Calculated properties

Q: What does LAK give for the (0 1 0) facet of demicheleite-(I) (bismuth sulfoiodide) (8.3 Å slab)?
A: The electron affinity is 3.81 eV.
Experimentally, BiSI (Pnma) has an electron affinity of 4.3 eV (film, nanostructure, UPS ionisation energy minus optical gap).

Task: estimate the PBE0@PBE result for the (0 1 0) facet of Ga2AlP2As in No. 8 (7.8 Å slab).
Answer: electron affinity 3.59 eV

Q: What does HSE give for the (11-20) facet of ordered Sc0.5Al0.5N in No. 156 (8.3 Å slab)?
A: The electron affinity is 1.81 eV.

Task: estimate the GGA-PBE result for the (1 1 0) facet of germanium diselenide in No. 122 (10.7 Å slab).
Answer: electron affinity 4.71 eV

Task: estimate the GGA-PBEsol result for the (11-20) facet of GaAlPSb in No. 156 (12.3 Å slab).
Answer: electron affinity 4.07 eV

Task: estimate the RPBE result for the (11-20) facet of MgCd2O3 in No. 156 (5.1 Å slab).
Answer: electron affinity 4.08 eV

Task: estimate the GGA-PBE result for the (1 1 0) facet of MgHf2N3I in No. 123 (9.0 Å slab).
Answer: electron affinity 4.66 eV

Q: What does PBE+U give for the (100) surface of rutile TiO2 in P42/mnm (4.6 Å film)?
A: The electron affinity is 4.34 eV.
As measured, TiO2 (rutile, P42/mnm) has an electron affinity of 4 eV (single crystal, vacuum-reduced n-type, derived using Au work function 4.9 eV, Au Schottky barrier height).

Task: estimate the GGA-PBEsol result for the (10-10) surface of Ga3PAs2 in P63mc (10.2 Å film).
Answer: electron affinity 3.99 eV

Task: estimate the PBEsol+D3(BJ) result for the (0001) facet of beta-tin nitride (8.6 Å slab) (remark: doubtful: the cell's symmetry or starting geometry may have kept it from a lower structure).
Answer: electron affinity 5.75 eV

Task: estimate the r²SCAN result for the (0 1 0) facet of ordered Hf0.5Ti0.5S2 in No. 7 (6.2 Å slab).
Answer: electron affinity 5.40 eV

Q: What does HSE06@PBE give for the (1 1 0) facet of stishovite (silica) (15.0 Å slab)?
A: The electron affinity is 3.47 eV.
In the lab, SiO2 (amorphous) shows an electron affinity of 0.9 eV (298 K).